hybrid DFT (HSE06) predicts that the (11-20) face of rhombohedral ordered ZnSe0.6Te0.4 (space group R3m) (6.2 Å film) has a theoretical bandgap of 2.7 eV. PBEsol+DMFT predicts that the (001) surface of Ba2NbO4 (space group I4/mmm) (19.8 Å film) has a theoretical bandgap of 0.0 eV. DFT (PBEsol) gives monoclinic ordered MgHf0.5Zr0.5Sb2 (space group P2/m) a theoretical bandgap of 0.0 eV. hybrid DFT (HSE06) gives hexagonal Al3 Cu2 Ni1 Y3 (space group P-62m) a theoretical bandgap of 0.0 eV. As measured, bulk BiMnO3 (monoclinic distorted perovskite, C2/c) has a band gap of 0.9 eV (powder, soft X-ray emission and absorption). HISS gives the (100) face of GdFeO3-type BiMnO3 (11.2 Å film) a theoretical bandgap of 2.2 eV. DFT (LDA) predicts that the (11-20) face of rhombohedral Cd2 In2 O5 (space group R3m) (5.3 Å film) has a theoretical bandgap of 0.5 eV. r²SCANh predicts that orthorhombic Ge1 O1 (space group Pca21) has a theoretical bandgap of 2.8 eV. PBEsol+DMFT gives tetragonal Bi2 Mg1 Ni2 Ti1 (space group I-42d) a theoretical bandgap of 0.2 eV.